Simulation summary

| Compound | Symmetry | System | Method | Remark | Volume [Å^3/atom] | experiment |
|---|---|---|---|---|---|---|
| hcp ruthenium | - | +3% uniaxial deformation along [0001] | HSE06 | - | 13.4 | unstrained Ru (P63/mmc): volume 13.55 Å³/atom (diffraction) |
| TiPtS3Se | P3m1, trigonal | (0001)-plane biaxial strain: -1.6% | rVV10 | - | 20.1 | - |
| Hg4Se2STe | Amm2 | - | LDA | - | 28.6 | - |
| Ca3AsFBr2 | P4/mmm | - | MS2 | - | 27.6 | - |
| Li2PdGa | F-43m, cubic | - | optB88-vdW | - | 14.3 | - |
| hexagonal yttrium oxysulfide | - | - | r2SCAN | - | 16.4 | - |
| Ag2LaSi2 | P4/mmm, tetragonal | - | PBEsol | - | 19.1 | Ag2LaSi2 (I4/mmm): volume 19.63 Å³/atom (diffraction) |
| Hf3TaCN3 | Pm-3m, cubic | - | LDA | - | 11.1 | - |
| Cs2La2SSe3 | P3m1, trigonal | (0001)-plane biaxial strain: +1.5% | PBEsol | - | 34.5 | - |
| Ba3Lu4O9 | R32, rhombohedral | (0001)-plane biaxial strain: -2% | SevenNet-0 (machine-learned potential) | - | 15.9 | unstrained Ba3Lu4O9 (R3): volume 16.24 Å³/atom (diffraction) |
| BiAsSe | C2/m, monoclinic | at p = 2 GPa | r2SCAN+D3(BJ) | - | 26.3 | - |
| Sc3Pd2Ni | P4/mmm, tetragonal | -3% uniaxial deformation along [110] | OFR2 | - | 16.7 | - |
| Cs2K2BeAs2 | R-3m, rhombohedral | - | r2SCAN+D3(BJ) | - | 38.3 | - |
| Mg2Zn2S3Te | Amm2, orthorhombic | at p = 2 GPa | r2SCAN+rVV10 | - | 22.4 | - |
| HgTl2SnI4 | C2/m | - | BLYP | doubtful: it relaxed to a cell whose proportions differ from the given one's by over 8% | 50.6 | - |
| K2Li2MgZnTe4 | Cm, monoclinic | - | r2SCAN | - | 30.5 | - |